Calculated properties

## trigonal CaN<sub>2</sub>Sn<sub>2</sub> (P-3m1, no. 164)
DFT (r2SCAN) results
V/N: 18.4 Å^3/atom

## trigonal CHPO (P3m1, no. 156)
optB86b-vdW results
V/N: 9.0 Å^3/atom

## rhombohedral AlGeLi<sub>3</sub> (R3m, no. 160)
DFT (r2SCAN) results
V/N: 15.5 Å^3/atom

## Na3PO4 (Pnma)
r²SCAN+rVV10 results
V/N: 13.5 Å^3/atom

## orthorhombic LiTeTl (Pnma, no. 62)
r²SCAN+rVV10 results
V/N: 27.1 Å^3/atom

## demicheleite-(Br) (bismuth sulfobromide)
r²SCAN+rVV10 results
V/N: 27.4 Å^3/atom
lab value: volume = 26.00 Å³/atom (diffraction)

## trigonal C<sub>2</sub>Hf<sub>3</sub>Zn (P-3m1, no. 164)
DFT-PBE results
V/N: 15.1 Å^3/atom

## rhombohedral O<sub>6</sub>Pb<sub>2</sub>SbY (R3, no. 146)
DFT (r2SCAN) results
V/N: 14.6 Å^3/atom
lab value: O6Pb2SbY (C2/c): volume = 14.33 Å³/atom (300 K, diffraction)

## RbVTeO6 (P21)
DFT (r2SCAN) results
V/N: 14.0 Å^3/atom

## Bi2HgSe2Br4 (P21/c)
DFT-PBEsol results
V/N: 32.3 Å^3/atom

## monoclinic PdS<sub>6</sub>Ta<sub>2</sub> (C2/m, no. 12)
r²SCAN+rVV10 results
V/N: 20.2 Å^3/atom
lab value: volume = 19.25 Å³/atom (diffraction)

## cubic rhodium silicide (P2<sub>1</sub>3, no. 198)
DFT (r2SCAN) results
V/N: 12.8 Å^3/atom
lab value: RhSi (P21/c): volume = 13.04 Å³/atom (diffraction)

## YMg5Pt (P4/mmm)
DFT-PBEsol results
V/N: 22.4 Å^3/atom

## tetragonal CoPZr<sub>4</sub> (P4/mcc, no. 124)
r²SCAN+rVV10 results
V/N: 18.4 Å^3/atom

## cubic BaBiPd (P2<sub>1</sub>3, no. 198)
DFT (r2SCAN) results
V/N: 32.3 Å^3/atom

## tetragonal Br<sub>2</sub>Cs<sub>2</sub>F<sub>4</sub>Ge (I4/mmm, no. 139)
r²SCAN+rVV10 results
V/N: 23.5 Å^3/atom